Computed values

In experiments on CuGaSe2 (I-42d), a = 5.618 Å and the density is 5.56 g/cm³ (chalcopyrite).
Q: What does r²SCAN give for chalcopyrite copper gallium diselenide?
A: The lattice parameter a is 5.610 Å, the unit cell dimension c is 11.10 Å, the mass per unit volume is 5.536 g/cm³, the mean nearest-neighbor separation is 2.415 Å and the Ga–neighbour distance averaged over the 4 closest atoms is 2.432 Å.

Q: What does mBEEF give for Hg3Cd3Se2Te4 (No. 8) (remark: doubtful: it includes the strain energy of another functional's geometry)?
A: The formation enthalpy is -0.41 eV/atom.

Task: estimate the r²SCAN+D3(BJ)-ATM result for Ga4CdP4Te (No. 160).
Answer: hole eff. mass (directional harmonic avg.) 0.333 mₑ

Task: estimate the MACE-MPA-0 (machine-learned potential) result for ZrCuSiAs-type CuCeOSe (No. 129) (on the lattice of CeCuOTe).
Answer: minimum optical phonon frequency ω_min at the Γ point (imaginary modes negative) 37.20 cm⁻¹

Q: What does PBEsol give for InRhZr4 (No. 123)?
A: The calculated electronic band gap is 0.00 eV.

Q: What does SOGGA11 give for OsRbCsO2F4 (No. 8) (+3% biaxial strain in the (001) plane)?
A: The mean atomic volume is 25.3 Å³/atom.

Task: estimate the SOGGA11 result for CaLa (No. 166).
Answer: formation enthalpy 0.17 eV/atom

Q: What does PBEsol give for RhRu (No. 187)?
A: The mean atomic volume is 13.4 Å³/atom.

Task: estimate the BEEF-vdW result for ZnCd3Ca (No. 107).
Answer: mean atomic volume 25.2 Å³/atom

Task: estimate the LDA result for stannite-type HgCu2SiTe4 (+1.6% uniaxial strain along [100]) (remark: doubtful: the gap is so narrow that the bands may be crossed or inverted).
Answer: calculated minimum direct energy gap 0.127 eV

In the lab, unstrained CdSe (P63mc) shows a volume of 28.05 Å³/atom (diffraction).
Q: What does PBEsol give for wurtzite CdSe (P63mc) (-1.5% uniaxial strain along [11-20])?
A: The mean atomic volume is 28.0 Å³/atom.

Q: What does HISS give for ZrTiSi2 (Pmn21)?
A: The density of states within about 0.2 eV of the Fermi energy is 0.172 states/eV per atom.